Ru, (0001) surface, 8.5 Å slab / LDA (VWN) / calculated band gap Eg: 0.00 eV; vs measured: bulk Ru (P63/mmc): band gap 0 eV (a metal, no gap)
RbNaO2 (Pmmn) / HSE06@PBE / calculated band gap Eg: 3.71 eV
corundum-type Lu2S3, (0001) surface, 12.0 Å slab / r2SCAN+D4 / calculated band gap Eg: 2.57 eV; vs measured: bulk Lu2S3 (R-3c): band gap 3.44 eV (295 K, optical absorption edge)
Ga2AlAs3 (Pm) / PBEsol / calculated band gap Eg: 0.78 eV
TiNbRu2 (P4/mmm) / PBEsol / calculated band gap Eg: 0.00 eV
ordered In0.5Ga0.5As (P3m1), (11-20) surface, 4.1 Å slab / HSE06 / calculated band gap Eg: 2.43 eV; vs measured: In0.5Ga0.5As (alloy): band gap 0.8 eV (polycrystal, 100 K, direct, n = 5e16 to 2.5e18 cm-3, photoconductivity)
ordered Hf0.5Zr0.5Si0.5Ge0.5O4 (I-4m2) / revPBE / calculated band gap Eg: 4.82 eV
Rb2PtC2 (P-3m1), (11-20) surface, 5.5 Å slab / r2SCAN / calculated band gap Eg: 0.69 eV
GaLuO3 (Cm) / RPBE / calculated band gap Eg: 2.08 eV
Co3Ru (Pm-3m) / r2SCAN / calculated band gap Eg: 0.00 eV
TiZr2S6, isolated sheet / HSE06 / calculated band gap Eg: 1.38 eV
SnHf2O6 (C222) / HSE06@PBE / calculated band gap Eg: 5.38 eV
ordered Ga0.5Al0.5Sb0.5As0.5 (R3m) / GW (G₀W₀@PBE) / calculated band gap Eg: 1.17 eV
GaAlNP (Pmn21) / WC / calculated band gap Eg: 0.00 eV
MgZnO2 (R3m), (11-20) surface, 6.5 Å film / HSE03 / calculated band gap Eg: 3.27 eV; vs measured: Mg0.5Zn0.5O (alloy): band gap 4.5 eV (film)
NbAs2 (C2/m), (100) surface, 12.2 Å slab / AM05 / calculated band gap Eg: 0.00 eV; vs measured: bulk NbAs2 (C2/m): band gap 0 eV (a metal, no gap)